compound	symmetry	case	theory	remark	result	lab value
tetragonal Hf2Zr2NbN5	I4/mmm	biaxial ε_∥ = -2%, (110) plane	DFT (PBE)	-	volume per atom 11.3 Å3/atom	-
Mn2O3	R-3c	spins ferromagnetic	r2SCAN meta-GGA	doubtful: it includes the strain energy of another functional's geometry	E_form -1.87 eV/atom	Mn2O3 (phase not stated): formation enthalpy -971 kJ/mol (298 K)
trigonal ordered MoS0.5SeTe0.5	P3m1	-0.75% uniaxial strain parallel to [0001]	MACE-MPA-0+D3(BJ) (machine-learned potential)	-	energy difference ΔE with respect to the unstrained lattice 0.204 meV per atom; uniaxial stress (tension positive) -0.419 GPa	-
Mg5Zn3O8	R3m	-2.25% biaxial strain in the (0001) plane, other dimensions held	DFT (PBEsol)	-	average nearest-neighbor distance 2.078 Å; minimum first-shell coordination distance d_min of Mg 2.064 Å; distance from magnesium to the furthest atom in its first coordination sphere 2.080 Å	-
orthorhombic ThCoSn4	Cmcm	at the lattice parameters of ThCoGa4	AM05	-	density of states within about 0.4 eV of the Fermi energy 0.504 states/eV per atom	-
WSSe	-	sheet, +3% uniaxial strain in its plane, at right angles to a shortest lattice vector	GFN1-xTB (tight binding)	-	lowest ω_opt(Γ) (< 0 if imaginary) 95.33 1/cm	-
CdCl2-type NiCl2	R-3m	-	TASK	-	magnetic moment per atom 0.67 μ_B/atom	-
D019 Ti3Sn	P63/mmc	-	DFT (PBEsol)	-	density of states within about 0.2 eV of the Fermi energy 1.028 states/eV per atom; melting temperature T_m 1798 K	melting point 1663 °C
cubic Li2O	Fm-3m	biaxial ε_∥ = +1%, (111) plane	rigid-ion Morse (force field)	-	energy difference ΔE with respect to the unstrained lattice 1.178 meV per atom; average in-plane normal stress (+ tensile, − compressive) 2.262 GPa	-
SrHg	Pm-3m	-	DFT (PBEsol)	-	density of states within about 0.2 eV of the Fermi energy 0.611 states/eV per atom; mean magnitude of the group velocity on the Fermi surface 6.413 10⁵ m/s	-
hexagonal WOSe	P-6m2	-1.5% uniaxial strain parallel to [0001]	rev-vdW-DF2	-	⟨ε_⊥⟩ 0.069 %	-
cubic Na2WO4	-	+2.4% (001) biaxial strain, out-of-plane dimension fixed	DFT-LDA	-	orientationally averaged effective hole mass (harmonic average) 4.213 m0	-
rhombohedral Bi2SSeTe	R3m	-	HSE06 hybrid DFT	-	theoretical direct gap E_g,dir 1.292 eV	-
B1 BaSe	-	+2.4% uniaxial strain parallel to [111]	GW (G0W0 from PBE)	-	theoretical direct gap E_g,dir 3.293 eV	unstrained BaSe (NaCl type, Fm-3m): smallest direct gap 3.66 eV (single crystal, 2 K, direct gap at X point)
1T-PtSe2	P-3m1	+0.5% biaxial strain in the (0001) plane	r2SCAN meta-GGA	-	density of states within about 0.2 eV of the Fermi energy 0.194 states/eV per atom; mean magnitude of the group velocity on the Fermi surface 4.738 10⁵ m/s	-
monoclinic Mn4VO8	C2/m	-	PBE+U	-	volume per atom 11.2 Å3/atom	-
MnGa2O4	Fd-3m	-	DFT (PBEsol)	not the ground state	volumetric mass density 5.702 g/cc; average nearest-neighbor distance 2.008 Å; a 8.443 Å; average distance from the Ga site to its 6 nearest neighbors 2.006 Å	a = 8.435 Å (powder)
tetragonal HfTi2O6	I4/mmm	at the lattice parameters of HfZr2O6	DFT (PBEsol)	-	average nearest-neighbor distance 2.180 Å; average distance from the Ti site to its 8 nearest neighbors 2.176 Å	-
monoclinic ordered MoS1.5Se0.5	P2/m	-	PBE+D3(BJ)	-	energy per atom referenced to the Pmm2 atomic arrangement -1.625 meV per atom	-
tetragonal BaPbAl4Te8	P422	-	DFT (PBE)	-	theoretical direct gap E_g,dir 1.701 eV	-
cubic HfOS	P213	-	DFT (PBEsol)	without LO-TO splitting	highest optical phonon frequency at Γ 606 1/cm	-
SnS2	-	sheet, +4% uniaxial strain along a shortest lattice vector	DFT (PBE)	-	energy difference ΔE with respect to the unstrained lattice 11.43 meV per atom; uniaxial stress (tension positive) 2.195 N/m	-
B1 PbTe	-	+1.5% uniaxial strain parallel to [001]	revTPSS	-	theoretical VBM–CBM gap 0.84 eV	unstrained PbTe (rock salt, Fm-3m): band gap 0.32 eV (300 K)
monoclinic ordered Ga0.5Al0.5P0.75As0.25	Cm	-	DFT-LDA	-	orientationally averaged effective hole mass (harmonic average) 0.274 m0	-
tetragonal LuHgAlC2	P-4m2	-	PET-OMAD-S (machine-learned potential)	-	volume per atom 16.0 Å3/atom	-
trigonal ordered In0.75Ga0.25Te0.25Se0.75	P3m1	-	DFT-LDA	doubtful: it includes the strain energy of another functional's geometry	E_form -0.42 eV/atom	-
rock-salt SiC	Fm-3m	-	PET-OMAD-S (machine-learned potential)	-	energy per atom referenced to form 1 in space group P63mc 657.8 meV per atom	-
tetragonal ZnO	P4/nmm	-	rev-vdW-DF2	doubtful	density of states within about 0.2 eV of the Fermi energy 0.054 states/eV per atom	-
B2 CoAl	-	at 2.5 GPa	DFT (PBE)	doubtful	mean magnitude of the group velocity on the Fermi surface 2.974 10⁵ m/s	-
cubic Fe3O4	Fd-3m	-	AM05	not the ground state	density of states within about 0.4 eV of the Fermi energy 0.887 states/eV per atom; spin polarization around the Fermi energy -91.28 %; largest local spin magnetic moment μ_spin 3.351 Bohr magnetons	ordered moment 3.82 μB (single crystal, for Fe, 298 K, A (tetrahedral) site, 1.2% Ti, room temperature uncertain)
monoclinic ordered Hf0.75Ti0.25N	P21/m	biaxial ε_∥ = -1.2%, (100) plane	DFT (PBEsol)	-	density of states within about 0.4 eV of the Fermi energy 0.324 states/eV per atom; energy difference ΔE with respect to the unstrained lattice 5.765 meV per atom; average in-plane normal stress (+ tensile, − compressive) -6.881 GPa	-
monoclinic TaW3Ge2Si6	Cm	-	PET-MAD-S 1.6 (machine-learned potential)	-	lowest ω_opt(Γ) (< 0 if imaginary) 108.8 1/cm	-